compound & space group & system & method & remark & result & experiment \\
\hline
lithium praseodymium antimonide Li₃PrSb₂ & P3̄m1, No. 164 & (101̄0) surface plane, 7.9 Å thick film & r2SCAN & - & near-Fermi-level density of states (DOS, window half-width ≈ 0.2 eV) 0.377 states/eV per atom; spin polarization near the Fermi level 83.54 %; largest atomic spin magnetic moment 2.203 μ_B & - \\
HgGeSe & P3m1, No. 156 & cadmium incorporated on the mercury sublattice (Cd_Hg), site fraction 1/9 & MVS & - & near-Fermi-level density of states (DOS, window half-width ≈ 0.4 eV) 0.214 states/eV per atom & - \\
AsSe₂ & C2/m, No. 12 & - & r²SCAN+D3(BJ)-ATM & - & calculated max. energy gap near EF 0.761 eV; calculated ε(lowest unoccupied) − ε(highest occupied) 0.761 eV & - \\
Li₃TbBi₂ intermetallic & P3̄m1, No. 164 & - & HSE12 & - & near-Fermi-level density of states (DOS, window half-width ≈ 0.2 eV) 0.021 states/eV per atom; spin polarization near the Fermi level 94.32 %; largest atomic spin magnetic moment 6.079 μ_B & - \\
VPd₇ intermetallic & I4/mmm, No. 139 & - & PBEsol & - & min. optical phonon freq. at Γ (imag. as negative) 110.1 cm⁻¹ & - \\
PtCu₃Zn intermetallic & C2/m, No. 12 & - & HSEsol & - & calculated bandgap energy 0.00 eV & - \\
Ti₂VMo₂ intermetallic & R3̄m, No. 166 & hafnium incorporated on the titanium sublattice (Hf_Ti), site fraction 1/14 & PBEsol & - & substitution energy 0.43 eV & - \\
CdIn₂GeN₄ & I4̄2m, No. 121 & - & PBEsol & - & elastic constant C44 91.06 GPa; Poisson's ratio (Voigt–Reuss–Hill average) 0.317; polycrystalline longitudinal sound velocity 5.765 km s⁻¹; S-wave velocity of the polycrystalline material 2.985 km s⁻¹; Debye characteristic temperature from elastic data 410.3 K & - \\
Li₃AcBi₂ intermetallic & P3̄m1, No. 164 & - & HSE06 & - & calculated min. direct gap 1.155 eV; hole effective mass (harmonic mean over directions) 0.203 m_0 & - \\
LiMn2Rh3 & P4/mmm & - & r2SCAN & - & near-Fermi-level density of states (DOS, window half-width ≈ 0.4 eV) 0.850 states/eV per atom; spin polarization near the Fermi level 52.93 %; largest atomic spin magnetic moment 3.684 μ_B & - \\
Zr₂TaFe intermetallic & P4mm, No. 99 & (110) surface plane, 6.6 Å thick film & HSE06 & doubtful & workfunction 4.00 eV & - \\
vanadium sulfide V₅S₈ & C2/m, No. 12 & - & TM & doubtful: the moment doesn't fit the electron count, so bands are partly filled on this k-mesh & largest atomic spin magnetic moment 1.715 μ_B & ordered moment 1.5 μB (for V, neutron diffraction) \\
La5CS4 & I4/m & (110) surface, 6.4 Å film & r²SCAN+SOC & - & workfunction 2.34 eV & - \\
thallium nickel oxide TlNi₃O₆ & C2/m, No. 12 & (010) surface plane, 8.4 Å thick film & PBEsol & - & largest atomic spin magnetic moment 0.621 μ_B & - \\
Hf2Zr3C5 & C2/m & O substituting for C (next to 4 Hf and 2 Zr), 1 in 15 & r2SCAN & - & near-Fermi-level density of states (DOS, window half-width ≈ 0.4 eV) 0.142 states/eV per atom & - \\
AgNCO & Cmcm, No. 63 & - & r²SCAN+D3(BJ)-ATM & - & E_f 0.35 eV per atom & - \\
Sc₃Te₂Se₂ & C2/m, No. 12 & (110) surface plane, 7.4 Å thick film & r2SCAN & - & surface energy 0.66 J m⁻² & - \\
strontium yttrium telluride SrY₂Te₄ & Cmcm, No. 63 & (010) surface plane, 14.2 Å thick film & PBEsol & - & workfunction 5.21 eV & - \\
CuZn₃Ga intermetallic & Cmcm, No. 63 & (100) surface plane, 6.4 Å thick film & LDA & - & surface energy 1.03 J m⁻² & - \\
ScAg₂In₄ intermetallic & P4/mmm, No. 123 & gallium incorporated on the indium sublattice (Ga_In), site fraction 1/16 & PBEsol & - & near-Fermi-level density of states (DOS, window half-width ≈ 0.4 eV) 0.355 states/eV per atom & - \\
HgZnSeTe & P1, No. 1 & neutral selenium-site vacancy (V_Se) (next to 2 Hg and 2 Zn), 32-atom simulation cell & SOGGA11-X & - & calculated max. energy gap near EF 3.219 eV; calculated ε(lowest unoccupied) − ε(highest occupied) 3.219 eV & - \\
niobium selenide Nb₃Se₂ & I4/mmm, No. 139 & 2D sheet, 2L & r²SCAN+D3(BJ) & doubtful & workfunction 4.00 eV & - \\
TiTa intermetallic & P4/mmm, No. 123 & neutral tantalum-site vacancy (V_Ta) (14-fold site), Ti-rich case, periodic cell with 32 atoms & r²SCAN+SOC & - & E_form 2.21 eV & - \\
VMoFe₂ intermetallic & P4/mmm, No. 123 & (110) surface plane, 3.9 Å thick film & PBEsol & doubtful & net magnetization 0.28 μB per atom & - \\